Within r2SCAN+rVV10, orthorhombic YGe2Si (space group Cmcm, orthorhombic) is found to have a formation energy of -0.46 eV per atom.
Within r²SCAN, BeP2 (space group I41/amd) is found to have a formation energy of -0.34 eV per atom.
Within rev-vdW-DF2, tetragonal strontium dioxide (space group I4/mmm, tetragonal) is found to have a formation energy of -2.09 eV per atom. Experiment gives it a formation enthalpy of -153.6 kcal/mol (298 K).
Within r²SCAN, hexagonal LaCu2Al3 (space group P6/mmm, hexagonal) is found to have a formation energy of -0.48 eV per atom.
Si3BAs5 (space group C2/m) was studied in r²SCAN, where its formation energy equals -0.04 eV per atom.
cubic Nb4O3N (space group Pm-3m, cubic) was studied in r²SCAN, where its formation energy equals -1.33 eV per atom.
hexagonal Rh3Sn2Ge (space group P-6, hexagonal) was studied in r²SCAN, where its formation energy equals -0.46 eV per atom.
Within r²SCAN, Pb5SeS4 (space group I4/m) is found to have a formation energy of -0.66 eV per atom.
Within r2SCAN+rVV10, AgScTeSe (space group P3m1) is found to have a formation energy of -1.09 eV per atom.
Within r2SCAN+U, monoclinic nickel(II) chlorate (space group P21, monoclinic) is found to have a formation energy of -0.27 eV per atom.
Within r2SCAN+rVV10, tetragonal Nb4SnTe (space group P4mm, tetragonal) is found to have a formation energy of -0.16 eV per atom.
hexagonal Co3Be5B (space group P-62m, hexagonal) was studied in r²SCAN, where its formation energy equals -0.20 eV per atom.
Within r2SCAN+rVV10, cubic Ag3Sn2Si3P6 (space group I-43m, cubic) is found to have a formation energy of -0.17 eV per atom.
Within r²SCAN, hexagonal VRuSi (space group P63/mmc, hexagonal) is found to have a formation energy of -0.53 eV per atom.
Within r²SCAN, orthorhombic BiGaO3 (space group Pmc21, orthorhombic) is found to have a formation energy of -1.66 eV per atom.
chrysoberyl-type beryllium chromite was studied in r2SCAN+U, where its formation energy equals -2.58 eV per atom.
rhombohedral Sc3B3N (space group R-3m, rhombohedral) was studied in GGA-PBEsol, where its formation energy equals -1.16 eV per atom.
Within r2SCAN+U, orthorhombic MgNb2O4 (space group Pnnm, orthorhombic) is found to have a formation energy of -2.84 eV per atom.
Within HSE, trigonal titanium(IV) oxide (space group P321, trigonal) is found to have a formation energy of -3.15 eV per atom. Measurements on TiO2 (rutile, P42/mnm) find a formation enthalpy of -219 kcal/mol (298 K).
hexagonal MgAuSb (space group P63mc, hexagonal) was studied in r²SCAN, where its formation energy equals -0.37 eV per atom.
Within GGA-PBEsol, monoclinic Na2CaNb3N6 (space group C2/m, monoclinic) is found to have a formation energy of -1.04 eV per atom.
hexagonal Cu3In2AlO6 (space group P63/mcm, hexagonal) was studied in r2SCAN+U, where its formation energy equals -1.71 eV per atom.
Within r2SCAN+rVV10, orthorhombic rubidium cadmium trichloride (space group Pnma, orthorhombic) is found to have a formation energy of -1.83 eV per atom. When RbCdCl3 (Pnma) is measured, the formation enthalpy is -856.3 kJ/mol (by solution calorimetry).
Within r2SCAN+U, tetragonal lead(II) titanate (space group P4mm, tetragonal) is found to have a formation energy of -2.55 eV per atom. Experiment gives it a formation enthalpy of -1145.2 kJ/mol (tetragonal, 298 K).
rhombohedral Ti2ON (space group R-3m, rhombohedral) was studied in r²SCAN, where its formation energy equals -2.33 eV per atom.
orthorhombic MgAlSiP3 (space group C222, orthorhombic) was studied in r²SCAN, where its formation energy equals -0.54 eV per atom.
trigonal Ra4Ba2Hf5TiO18 (space group P-3m1, trigonal) was studied in r²SCAN, where its formation energy equals -3.55 eV per atom.
Within HSE, Be2Ga4Sn2SiO14 (space group P1) is found to have a formation energy of -2.11 eV per atom.
orthorhombic germanium(II) telluride was studied in r2SCAN+rVV10, where its formation energy equals -0.03 eV per atom. When GeTe (R3m) is measured, the formation enthalpy is -7.8 kcal/mol (298 K).
Within r²SCAN, monoclinic BT2 (space group C2, monoclinic) is found to have a formation energy of -3.39 eV per atom.
Within r²SCAN, triclinic Au3ScO6 (space group P-1, triclinic) is found to have a formation energy of -1.09 eV per atom.
orthorhombic Pd3Zn4 (space group Immm, orthorhombic) was studied in r²SCAN, where its formation energy equals -0.52 eV per atom.